{"compound": "delafossite ScCuO2", "space_group": "R-3m", "measured": "volume 12.75 Å³/atom (diffraction)", "method": "rigid-ion Morse (force field)", "V/N [A^3/atom]": 12.7}
{"compound": "Ag₂BiInS₄", "space_group": "Pmn2₁, #31", "method": "PET-MAD-S 1.6 (machine-learned potential)", "bulk modulus [GPa]": 39}
{"compound": "Ag₂In₂GeO₆", "space_group": "C2/m, #12", "system": "neutral vacant In site, 33-atom cell, from the pure elements", "method": "r²SCAN", "defect formation enthalpy ΔHf [eV]": 7.18}
{"compound": "ordered Ga₀.₇₅Al₀.₂₅P", "space_group": "I4̄2m, #121", "system": "In substituting for Ga (site 2 of 2), 1 in 15", "method": "PBEsol+D3", "calculated widest gap in the density of states around EF [eV]": 1.504, "calculated ε(lowest unoccupied) − ε(highest occupied) [eV]": 1.504}
{"compound": "Sc₅SiTe₅", "space_group": "C2/m, #12", "method": "r²SCAN", "Sc–neighbour distance averaged over the 6 closest atoms [Å]": 2.899}
{"compound": "BaSr₃Pd", "space_group": "Pm3̄m, #221", "method": "WC", "average DOS within approximately ±0.4 eV of the Fermi level [states/eV per atom]": 0.869}
{"compound": "TaNbMoMn", "space_group": "P4mm, #99", "system": "(110) surface, 6.6 Å film", "method": "r2SCAN+rVV10", "remark": "doubtful: the cells may be in different spin or electronic states, so their differences needn't come from the stated change", "WF [eV]": 4.74}
{"compound": "LiO", "space_group": "P4₂/mnm, #136", "system": "neutral vacant Li site, 32-atom cell, Li-rich", "method": "PET-OMat-S (machine-learned potential)", "defect formation enthalpy ΔHf [eV]": 3.67}
{"compound": "calcium titanate-type MgAl₂O₄", "system": "Se substituting for O (next to 2 Al and 2 Mg), 1 in 40", "method": "PBEsol", "substitutional energy [eV]": 7.74}
{"compound": "IrPtSi", "space_group": "F4̄3m, #216", "system": "(110) surface, 9.9 Å film", "method": "r2SCAN+D3(BJ)-ATM", "remark": "doubtful: it includes the strain energy of another functional's geometry", "γ_surf [J m-2]": 2.44}
{"compound": "CrPd₉Au₂", "space_group": "P4/mmm, #123", "system": "In substituting for Au, 1 in 4", "method": "PBEsol", "remark": "not the ground state; doubtful", "average DOS within approximately ±0.4 eV of the Fermi level [states/eV per atom]": 1.152, "net μ_spin per cell [Bohr magnetons]": 5.652}
{"compound": "Sn2Ge5C", "space_group": "Pm", "system": "neutral Sn interstitial, 32-atom cell, from the pure elements", "method": "HSE06", "remark": "doubtful: it includes the strain energy of another functional's geometry", "defect formation enthalpy ΔHf [eV]": 2.65}
{"compound": "BaPt₄Si₄", "space_group": "I4/m, #87", "system": "(001) surface, 4.6 Å film", "method": "MS0", "calculated energy gap [eV]": 0.00}
{"compound": "211 MAX phase V₂AlC", "system": "Sb substituting for Al, 1 in 8", "method": "OFR2", "average DOS within approximately ±0.4 eV of the Fermi level [states/eV per atom]": 0.592}
{"compound": "WFe₂Al", "space_group": "P4/mmm, #123", "system": "(110) surface, 4.0 Å film", "method": "HSEsol", "average DOS within approximately ±0.2 eV of the Fermi level [states/eV per atom]": 0.361, "spin polarisation near the Fermi level [%]": 34.26, "largest local spin magnetic moment μ_spin [Bohr magnetons]": 2.951}
{"compound": "CsHO", "space_group": "Pnma, #62", "system": "(010) surface, 8.6 Å film", "method": "HSE06", "γ_surf [J m-2]": 0.24}